Formula  Space group  Case  experiment  Method  Result
orthorhombic ErBiW<sub>2</sub>O<sub>9</sub>  Pnma  -  a = 32.112, b = 5.64, c = 3.958 Å (293 K, diffraction, on the paper's own axes)  DFT (PBE)  lattice parameter a 32.335 Å; unit-cell edge length b 5.693 Å; lattice parameter c 3.961 Å
orthorhombic Ba<sub>4</sub>Ru<sub>3</sub>O<sub>10</sub>  Cmce  -  -  r2SCAN+rVV10  volume 15 A^3/atom
tetragonal LaCoGe<sub>3</sub>  I4mm  -  -  AM05  magnetic moment 0.0 μB/atom
GdScO3  Pnma  on the r2SCAN structure  -  r2SCAN with independent particles and HSE06's gap, where absorption reaches 1 per μm  calculated optical bandgap 6.28 eV